Calculated properties

MACE-MPA-0 (machine-learned potential) predicts that CoFe (R-3m) has a volume of 11.7 Å³/atom. In the lab, CoFe (Pm-3m) shows a volume of 11.66 Å³/atom (diffraction). SevenNet-0 (machine-learned potential) gives Ba6OPb4S3Sr6 (Fmm2) a volume of 36.4 Å³/atom.